First-principles data

According to r2SCAN+rVV10, Na2Ti2TeO8 (space group C2/m) has an average volume per atom of 12.5 Å3/atom.
At the HSE06 hybrid DFT level, Lu2NCl3 (space group P21/m) shows an average volume per atom of 23.0 Å3/atom.
According to r2SCAN+rVV10, Ge2Te3 (space group F222) has an average volume per atom of 33.9 Å3/atom.
According to HSE06 hybrid DFT, Rb2CuAuBr6 (space group C2/m) has an average volume per atom of 35.5 Å3/atom.
According to DFT (PBE), manganese aluminium boride MAB phase (space group Cmmm) has an average volume per atom of 9.1 Å3/atom. Measurements on it find a volume of 9.35 Å³/atom (diffraction).
At the r2SCAN meta-GGA level, W2Mn3B5 (space group Amm2) shows an average volume per atom of 9.4 Å3/atom.
According to r2SCAN+rVV10, Sr3Mg3P4 (space group Cmc21) has an average volume per atom of 24.9 Å3/atom.
At the HSEsol level, InAlP2 (space group I-42d) shows an average volume per atom of 22.4 Å3/atom.
According to r2SCAN meta-GGA, Cu2O(SeO4) (space group P-1) has an average volume per atom of 12.6 Å3/atom.
According to r2SCAN meta-GGA, Sc3Nb2N6 (space group C2/m) has an average volume per atom of 11.7 Å3/atom.
At the r2SCAN meta-GGA level, Pt3Au2Ga6Al4 (space group Immm) shows an average volume per atom of 17.8 Å3/atom.
According to r2SCAN meta-GGA, trimanganese diphosphide (space group P42/nmc) has an average volume per atom of 18.3 Å3/atom.
At the rev-vdW-DF2 level, S3O4Cl4 (space group P1) shows an average volume per atom of 23.2 Å3/atom.
At the r2SCAN meta-GGA level, V6Ni16Si7 (space group Fm-3m) shows an average volume per atom of 11.5 Å3/atom.
According to r2SCAN+rVV10, Ag2HgS2 (space group C2/c) has an average volume per atom of 24.0 Å3/atom. Measurements on Ag2HgS2 (P21/c) find a volume of 20.34 Å³/atom (diffraction).
At the r2SCAN+U level, CrThOsO6 (space group P312) shows an average volume per atom of 12.8 Å3/atom.
According to r2SCAN+U, AgFe2OF5 (space group Pmma) has an average volume per atom of 13.2 Å3/atom.
According to r2SCAN+U, CdMn4O5 (space group I-4) has an average volume per atom of 13.8 Å3/atom.
At the r2SCAN+rVV10 level, Ta2NiTe3 (space group C2/m) shows an average volume per atom of 23.5 Å3/atom.
According to r2SCAN meta-GGA, ZrVB4 (space group Cmmm) (spin-unpolarized) has an average volume per atom of 9.2 Å3/atom.
At the HSE06 hybrid DFT level, MgVO2 (space group R-3m) shows an average volume per atom of 9.6 Å3/atom.
At the HSE06 hybrid DFT level, Ag3F2 (space group P63/mcm) shows an average volume per atom of 15.3 Å3/atom.
According to r2SCAN+U, Na2MnCl6 (space group P21/c) has an average volume per atom of 22.9 Å3/atom.
At the r2SCAN+rVV10 level, CsRbSe (space group P41) shows an average volume per atom of 43.8 Å3/atom.